How well do first-principles methods describe C4H11GaN2S2 (P21/c)?

Volume. Calculations give 9.71 Å³/atom with r2SCAN+rVV10. Experiment gives 9.99 Å³/atom (298 K, diffraction).